BP (No. 166)
functional: RPA@r²SCAN
ΔHf: -0.4 eV/atom
observed: BP (F-43m): formation enthalpy = -115 kJ/mol (give or take 0.024, from β-rhombohedral boron and white phosphorus, at 298 K, by fluorine combustion calorimetry)

LuYB2 (No. 2)
functional: WC
remark: doubtful: it includes the strain energy of another functional's geometry
ΔHf: -0.4 eV/atom

Au3In (Pmm2)
functional: DFT (LDA)
remark: doubtful: it includes the strain energy of another functional's geometry
ΔHf: -0.1 eV/atom

PtMoTiHf (No. 99)
functional: RPA@PBEsol
remark: doubtful: it includes the strain energy of another functional's geometry
ΔHf: -0.6 eV/atom

Ga3Cu2InO6 (No. 12)
functional: r²SCAN+D3(BJ)-ATM
ΔHf: -1.5 eV/atom

NiAgCu2 (I-4m2)
functional: MACE-MPA-0 (machine-learned potential)
ΔHf: 0.1 eV/atom

Pb3SiO6 (No. 148)
functional: DFT-PBEsol
ΔHf: -1.4 eV/atom

TiLiNaF6 (No. 149)
functional: RPA@r²SCAN
ΔHf: -3.3 eV/atom

PbZrO4 (No. 109)
functional: DFT-PBEsol
ΔHf: -2.1 eV/atom

CdK2Rb2P2 (No. 166)
functional: PET-OMat-S (machine-learned potential)
ΔHf: -0.3 eV/atom

Al2GaIn2As5 (No. 119)
functional: DFT-PBEsol
ΔHf: -0.3 eV/atom

Mo2O2IBr3 (No. 1)
functional: r²SCAN+rVV10
ΔHf: -1.3 eV/atom

TlRb2PO4 (No. 44)
functional: mBEEF
ΔHf: -2.2 eV/atom

GaRhV6 (No. 200)
functional: DFT-HSE06
ΔHf: -0.3 eV/atom

Zn5Ga2Ag (No. 139)
functional: PET-MAD-S 1.6 (machine-learned potential)
ΔHf: 0.0 eV/atom

Ta2Nb5 (I4/mmm)
functional: DFT-HSE06
ΔHf: 0.0 eV/atom